Within HSE06, GeIrMnTi(110) surface (space group No. 216) (8.4 Å thick film) is found to have a calculated electronic band gap of 0.00 eV.
Measurements on Cu2ZnGeSe4 (phase not stated) find a band gap of 1.63 eV (direct). stannite copper zinc germanium selenide (space group No. 121) was studied in HSE06, where its calculated electronic band gap equals 0.82 eV.
As measured, TaO2 (P42/mnm) has a band gap of 0.3 eV (film, spectroscopic ellipsometry). Within HSE06, tantalum dioxide(010) surface (space group No. 14) (9.6 Å thick film) is found to have a calculated electronic band gap of 1.43 eV.
Within HSE06, Br4CaRb2(001) surface (space group No. 12) (8.1 Å thick film) is found to have a calculated electronic band gap of 5.03 eV.
Within HSE12, BeHgS2(11-20) surface (space group No. 160) (3.7 Å thick film) is found to have a calculated electronic band gap of 3.82 eV.
The (10-11) surface of Li2TeF6 (space group P-31m) (9.6 Å film) was studied in LDA, where its calculated electronic band gap equals 4.09 eV.
CoGaZr2(110) surface (space group No. 11) (9.1 Å thick film) was studied in LDA, where its calculated electronic band gap equals 0.00 eV.
SnTa(001) surface (space group No. 198) (10.8 Å thick film) was studied in HSE06, where its calculated electronic band gap equals 0.00 eV.
Within HSE06, the (100) surface of PtCuAl4 (space group C2/m) (6.7 Å film) is found to have a calculated electronic band gap of 0.00 eV.
Within LDA, the (100) surface of AuAg2In (space group I4/mmm) (8.2 Å film) is found to have a calculated electronic band gap of 0.00 eV.
CTi2V (space group No. 194) was studied in AM05, where its calculated electronic band gap equals 0.00 eV.
Within r2SCAN+D3(BJ), Hf2Se6Zr (space group No. 12) is found to have a calculated electronic band gap of 0.72 eV.